Calculated properties

crystal & space group & system & method & remark & computed E_gap [eV] & lab value \\
\hline
Cu2AgZn & P4/mmm & - & HSE03 & - & 0.00 & - \\
trigonal barium disilicide & P-3m1 & -0.75% biaxial strain parallel to (10-10) & HSE06 & - & 0.00 & unstrained BaSi2 (Pnma): band gap 1.24 eV (diffuse reflectance) \\
Ag2MnPbS4 & I-42m & - & HSE06 & doubtful: it relaxed to a cell whose proportions differ from the given one's by over 8% & 0.36 & - \\
Ca2NiPtGa & Imm2 & under an applied pressure of 6 GPa & LDA & - & 0.00 & - \\
TaW2MoN4 & Amm2 & - & HSE12s & - & 0.00 & - \\
In2PdNi & P4/mmm & strained +2.25% in shear between [001] and [100] & SCAN+rVV10 & - & 0.00 & - \\
BaInSiH & P3m1 & using the BaInGeH cell parameters & HSE06 & - & 1.00 & - \\
WAlSe2S2 & Cmmm & - & HSE06 & - & 0.00 & - \\
nickel disilicide & I4/mcm & - & HISS & - & 0.00 & - \\
hexagonal lanthanum oxide & - & - & DD-RSH-CAM & - & 6.48 & band gap 5.4 eV (single crystal, optical absorption edge) \\
MoCr7 & I4/mmm & +2% biaxial strain in the (001) plane, other dimensions held & SCAN & - & 0.00 & - \\
GeSSe & Cc & - & HSE06 & - & 3.15 & - \\
MnFeCo2Ni8 & Fmm2 & - & HSE06 & doubtful: the cell isn't fully relaxed & 0.00 & - \\
CdZn2O3 & P3m1 & - & ωB97X & - & 6.30 & - \\
Tl4SbBi3 & P-43m & on the lattice of In4SbBi3 & HSE12s & - & 0.00 & - \\
Y3CoZn2 & P4/mmm & - & PBEsol & - & 0.00 & - \\